Computed values

Within PBEsol, rock-salt SnTe in Fm-3m, no. 225 is found to have a volume of 31.1 Å³ per atom. Measurements on it find a volume of 31.11 Å³/atom (diffraction).
Within LDA, a sheet of InSe in R3m (2 layers) is found to have an ionization potential of 5.67 eV.